{"formula": "PtLi2Sb", "sg": "F-43m, cubic", "xc": "PBEsol", "remark": "without LO-TO splitting", "ω_max(Γ) [1/cm]": 372}
{"formula": "TaMoN", "sg": "P4/nmm", "xc": "LDA", "calculated bandgap energy [eV]": 0.0}
{"formula": "PdCu", "sg": "P-6m2, hexagonal", "xc": "HSE06", "calculated bandgap energy [eV]": 0.0, "observed": "PdCu (Pm-3m): band gap 0 eV (metallic, no gap)"}
{"formula": "GaInB3P5", "sg": "Cm, monoclinic", "xc": "MACE-MPA-0 (machine-learned potential)", "G_Hill [GPa]": 44.71, "Hill Young's modulus EH [GPa]": 115.8, "polycrystalline Poisson's ratio ν (Hill average)": 0.295, "Vickers hardness HV from an empirical formula [GPa]": 6.752, "longitudinal sound speed in the polycrystalline material [km/s]": 6.199, "S-wave velocity of the polycrystalline material [km/s]": 3.343}
{"formula": "SnCu5Sb", "sg": "P4/mmm, tetragonal", "xc": "PBEsol", "calculated bandgap energy [eV]": 0.0}
{"formula": "Bi3Zn4Ba2P", "sg": "C222, orthorhombic", "case": "(001) biaxial strain, ε = +1.5%", "xc": "PBEsol", "remark": "doubtful", "near-Fermi-level density of states (DOS, window half-width ≈ 0.2 eV) [states/eV per atom]": 0.240, "energy relative to the unstrained structure [meV atom⁻¹]": 3.687}
{"formula": "Co2MnVTa2", "sg": "C2/m, monoclinic", "xc": "WC", "near-Fermi-level density of states (DOS, window half-width ≈ 0.2 eV) [states/eV per atom]": 1.275, "spin polarisation of the electronic states near the Fermi level [%]": -10.43, "largest on-site spin moment [Bohr magnetons]": 1.094}
{"formula": "InAuS2", "sg": "R-3m, rhombohedral", "xc": "MACE-MPA-0 (machine-learned potential)", "G_Hill [GPa]": 16.74, "Hill Young's modulus EH [GPa]": 46.14, "elastic stiffness c11 [GPa]": 69.42, "elastic stiffness c12 [GPa]": 40.07, "elastic stiffness c13 [GPa]": 51.73, "elastic stiffness c33 [GPa]": 215.2}
{"formula": "Al3PAs2", "sg": "I-4m2, tetragonal", "xc": "HSE06", "remark": "doubtful", "electron effective mass [m_e]": 0.32}
{"formula": "GaNb4Si", "sg": "I422, tetragonal", "xc": "PBEsol", "near-Fermi-level density of states (DOS, window half-width ≈ 0.2 eV) [states/eV per atom]": 0.669, "G_Hill [GPa]": 110.5, "Hill Young's modulus EH [GPa]": 278.4, "elastic stiffness c11 [GPa]": 311.6, "elastic stiffness c12 [GPa]": 129.3, "elastic stiffness c13 [GPa]": 138.7}
{"formula": "TlGeSbI6", "sg": "P312, trigonal", "xc": "DD-r2SCANH", "calculated lowest direct band-gap energy E_dir [eV]": 2.583}
{"formula": "GaAlSc2N4", "sg": "R3m, rhombohedral", "xc": "r2SCAN", "direction-averaged hole mass mh (harmonic mean) [m_e]": 0.681}
{"formula": "ordered Ba0.375Sr0.625Pb2", "sg": "Pm, monoclinic", "xc": "r2SCAN", "remark": "doubtful: it includes the strain energy of another functional's geometry", "enthalpy of formation [eV per atom]": -0.5}
{"formula": "PbPd5", "sg": "R32, rhombohedral", "xc": "r2SCAN", "remark": "without LO-TO splitting", "ω_max(Γ) [1/cm]": 187}
{"formula": "PdAgTa", "sg": "Ama2, orthorhombic", "xc": "PBEsol+SOC", "near-Fermi-level density of states (DOS, window half-width ≈ 0.4 eV) [states/eV per atom]": 0.528}
{"formula": "AlCdPt2", "sg": "P4/mmm, tetragonal", "xc": "r2SCAN", "ab-plane electron-phonon resistivity at room temperature [μΩ·cm]": 5.997, "e-ph resistivity at room temperature (I ∥ c) [μΩ·cm]": 4.607, "total EPC strength λ": 0.235, "electronic mean free path ℓ at room temperature [nm]": 28.92}
{"formula": "PtPd6Au", "sg": "Fm-3m", "xc": "HSE06", "near-Fermi-level density of states (DOS, window half-width ≈ 0.2 eV) [states/eV per atom]": 1.327}
{"formula": "MgY2GeO6", "sg": "R-3", "xc": "PBEsol+U", "calculated lowest direct band-gap energy E_dir [eV]": 4.763}
{"formula": "MoMgTeO6", "sg": "P312, trigonal", "xc": "HSE06", "enthalpy of formation [eV per atom]": -1.6}
{"formula": "AsSeCl", "sg": "P3m1, trigonal", "xc": "r2SCAN+D3(BJ)", "lowest optical-branch frequency at the BZ center (negative for an imaginary mode) [1/cm]": 92.16}
{"formula": "Ga3BP4", "sg": "R3m, rhombohedral", "xc": "PBEsol", "cell volume per atom [Å^3/atom]": 18}
{"formula": "CdPd3", "sg": "R-3m, rhombohedral", "xc": "PBEsol+DMFT", "largest lasting magnetic moment of any d shell in the paramagnetic regime [Bohr magnetons]": 0.044, "maximum equal-time d-shell moment [Bohr magnetons]": 0.557, "quasiparticle mass enhancement factor m*/mb": 1.069}
{"formula": "ordered BeS0.5Se0.5", "sg": "P-4m2, tetragonal", "case": "(100) biaxial strain, ε = +1%", "xc": "r2SCAN", "length of lattice vector c [angstrom]": 5.068, "volumetric mass density [g/cm³]": 3.336, "average nearest-neighbor distance [angstrom]": 2.163, "minimum distance from Se to its nearest neighbors [angstrom]": 2.219, "maximum first-shell Se–neighbour separation r_max [angstrom]": 2.231, "lattice strain Δd/d0 of the (100) planes [%]": -0.439}
{"formula": "B2Si3GeP2", "sg": "C2, monoclinic", "xc": "MACE-MPA-0 (machine-learned potential)", "B0 [GPa]": 113}
{"formula": "Nb2PtAu", "sg": "P4/mmm", "xc": "PBEsol", "resistivity ρ at 300 K [μΩ·cm]": 14}
{"formula": "Ce2N2S", "sg": "P-3m1, trigonal", "xc": "HSE06", "enthalpy of formation [eV per atom]": -2.0}
{"formula": "stannite-type InZn2CuS4", "xc": "r2SCAN", "remark": "without LO-TO splitting", "ω_max(Γ) [1/cm]": 337}
{"formula": "Ga3AlAg6Ba2", "sg": "P-6m2, hexagonal", "xc": "PBEsol", "remark": "doubtful", "near-Fermi-level density of states (DOS, window half-width ≈ 0.4 eV) [states/eV per atom]": 0.503}
{"formula": "AuNb2C", "sg": "P63/mmc, hexagonal", "xc": "PET-OMAD-S (machine-learned potential)", "G_Hill [GPa]": 73.52, "Hill Young's modulus EH [GPa]": 195.2, "elastic stiffness c11 [GPa]": 277.4, "elastic stiffness c12 [GPa]": 124.8, "elastic stiffness c13 [GPa]": 148.7, "elastic stiffness c33 [GPa]": 308.6}
{"formula": "MnCaSi2O6", "sg": "R-3, rhombohedral", "case": "uniaxial [11-20] strain of -1%", "xc": "rigid-ion Morse (force field)", "cell volume per atom [Å^3/atom]": 12, "observed": "unstrained MnCaSi2O6 (C2/c): volume 11.48 Å³/atom (diffraction)"}
{"formula": "AuInPd", "sg": "R-3m", "xc": "MACE-MPA-0 (machine-learned potential)", "cell volume per atom [Å^3/atom]": 20}
{"formula": "NbPdGa", "sg": "I4mm", "xc": "PBEsol", "bulk resistivity × MFP, directional mean [10⁻¹⁶ Ω m²]": 13.89, "resistivity–mean free path product in the basal plane [10⁻¹⁶ Ω m²]": 11.63, "ρλ figure of merit for c-axis transport [10⁻¹⁶ Ω m²]": 22.69, "polycrystalline Poisson's ratio ν (Hill average)": 0.319, "longitudinal sound speed in the polycrystalline material [km/s]": 5.441, "S-wave velocity of the polycrystalline material [km/s]": 2.804}